GGA-PBEsol run on ordered SrHf₀.₅Ti₀.₅O₃ in P4mm finished: V/N = 12.9 Å^3/atom
MACE-MPA-0 (machine-learned potential) run on ordered Al₀.₂₅In₀.₇₅GaO₃ in P3̄m1 finished: V/N = 11.5 Å^3/atom
r²SCAN run on NbCrN2 in P3m1 finished: V/N = 11.9 Å^3/atom
DFT-LDA run on Ge₃C₂ in Cm finished: V/N = 13.4 Å^3/atom
MACE-MPA-0 (machine-learned potential) run on cubic calcium fluoride finished: V/N = 14.1 Å^3/atom; vs measured: volume 13.50 Å³/atom (100 K, diffraction)
GGA-PBEsol run on LaY₂NbO₇ in Cmcm finished: V/N = 13.4 Å^3/atom
PET-OMAD-S (machine-learned potential) run on indium tantalate (InTaO₄) in Cmcm finished: V/N = 14.8 Å^3/atom; vs measured: InTaO4 (P2/c): volume 11.98 Å³/atom (diffraction)
DFT-LDA run on GePb₃C₃Sn in Pmm2 finished: V/N = 19.1 Å^3/atom